DFT results

TiGe2O6 [P-31m, #162]; TASK; theoretical smallest direct gap: 3.283 eV
monoclinic benzene (C6H6) [P21/c], at 3 GPa; r2SCAN+D3(BJ); volume: 7.7 Å³ per atom [observed: C6H6 (P21/c) at ambient pressure: volume = 8.51 Å³/atom (296 K, diffraction)]